trigonal AlBN2 in P3m1 / WC / calculated smallest direct gap: 5.010 eV
hexagonal CaHgOS in P63mc, -1.6% biaxial strain parallel to (0001) / LDA / calculated smallest direct gap: 0.625 eV
monoclinic Cs5RbI6 in P2/m / PBEsol / calculated smallest direct gap: 3.531 eV
Te2GeO6 in P21/c, +3% uniaxial strain along [001] / GLLB-SC / calculated smallest direct gap: 6.232 eV
α-AlF3 in R-3c, +2.25% shear strain between [1-100] and [11-20] / GLLB-SC / calculated smallest direct gap: 13.49 eV; vs observed: unstrained AlF3 (R-3c): band gap 11.0 eV (approximate value)
delafossite ScCuO2 in R-3m, +1.2% [0001] uniaxial strain / PBE0 / calculated smallest direct gap: 4.475 eV; vs observed: unstrained ScCuO2 (3-layer polytype, R-3m): optical gap 3.88 eV (powder, UV-vis absorption spectra)
GeBi2Te4, sheet, +2% biaxial strain in its plane / r2SCAN / calculated smallest direct gap: 0.590 eV
CSi2O6 in C2 / r2SCAN / calculated smallest direct gap: 7.226 eV
Si2N2O in Cmc21 / mBJ / calculated smallest direct gap: 6.692 eV
monoclinic HfPtS4 in P2/m, +0.8% biaxial strain parallel to (001) / LDA (VWN) / calculated smallest direct gap: 0.815 eV
orthorhombic Pb2ScTaO6 in Pmm2 / LDA / calculated smallest direct gap: 2.647 eV
hexagonal CrSi2, uniaxial ε_[0001] = +2.4%, ε⊥ = 0 / HSEsol / calculated smallest direct gap: 1.611 eV; vs observed: unstrained CrSi2 (P6222): smallest direct gap 0.67 eV (optical absorption)
tetragonal RbInS2 in I-42d / LDA / calculated smallest direct gap: 1.782 eV
rhombohedral GaAlO3 in R3c, -3% biaxial strain parallel to (0001) / GLLB-SC / calculated smallest direct gap: 6.512 eV; vs observed: GaAlO3 (alloy, R-3c): band gap 6.45 eV (film, XPS energy-loss onset)
cubic Sr2Si in Fm-3m, at the lattice parameters of Ca2Si / HSE06 / calculated smallest direct gap: 0.470 eV
monoclinic Cu3PS2Se2 in C2, applied [100]–[010] shear of +4.5% / r2SCAN / calculated smallest direct gap: 0.786 eV
FeAsS in P21/c, -2.25% biaxial strain in the (001) plane / PBEsol / calculated smallest direct gap: 0.971 eV; vs observed: unstrained FeAsS (P21/c): band gap 0.78 eV
rhombohedral PbFe2ZrO6 in R3 / HSEsol / calculated smallest direct gap: 2.788 eV / largest spin moment on one atom: 4.136 μB
cubic ordered SnZr0.5Ti0.5O3 in Fm-3m / LDA / calculated smallest direct gap: 1.734 eV
tetragonal B2SbAs in P-4m2 / HSE06 / calculated smallest direct gap: 1.505 eV
RbGeBrI2 in Cm / PBE0 / calculated smallest direct gap: 2.077 eV
zinc-blende Si0.5Sn0.5 / PW91 / calculated smallest direct gap: 0.327 eV
GaAlN2 in Pmn21 / LDA / calculated smallest direct gap: 2.958 eV
SnSiO4 in Cmmm / PBE0 / calculated smallest direct gap: 4.777 eV
elpasolite Rb2KInF6, +1.2% biaxial strain parallel to (001) / HSE06@PBE / calculated smallest direct gap: 7.693 eV
hexagonal ordered W0.5Mo0.5SeTe in P-6m2, -2.25% biaxial strain parallel to (0001) / LDA / calculated smallest direct gap: 0.816 eV
monoclinic InGaAlN3 in Cc, -0.8% [010] uniaxial strain / PBE0 / calculated smallest direct gap: 3.418 eV
monoclinic ScVAs2Br2 in Pm, +1% [010] uniaxial strain / GW (G0W0 from PBE) / calculated smallest direct gap: 1.081 eV
tetragonal InHF2 in P4/mmm / GW (G0W0 from PBE) / calculated smallest direct gap: 4.484 eV
monoclinic MgCd5S6 in Cm / B3LYP+D3(BJ) / calculated smallest direct gap: 2.679 eV
trigonal Hf2TiO6 in P-3m1 / PW91 / calculated smallest direct gap: 1.939 eV
trigonal Mg2AsI in P3m1, -2.25% biaxial strain parallel to (10-10) / GW (G0W0 from PBE) / calculated smallest direct gap: 2.716 eV